Computed values

## Fe17La2 (space group #166), biaxially strained by +1% in the (0001) plane
GGA-PBEsol results
unit cell dimension a: 8.439 Å
lattice constant c: 12.05 Å
density ρ: 8.226 g/cm3
average nearest-neighbor distance ⟨dNN⟩: 2.441 Å
shortest Fe nearest-neighbour distance: 2.301 Å
maximum first-shell bond length around iron: 2.651 Å

## Ca5P8 (space group #12), biaxially strained by +1% in the (001) plane
HSE results
unit cell dimension a: 6.984 Å
lattice constant b: 12.01 Å
lattice constant c: 7.465 Å
density ρ: 2.506 g/cm3
average nearest-neighbor distance ⟨dNN⟩: 2.452 Å
shortest P nearest-neighbour distance: 2.149 Å
expt.: Ca5P8 (C2/m): a = 6.899, b = 11.883 Å (experimental cell quoted from ICSD 74854, on the paper's own axes)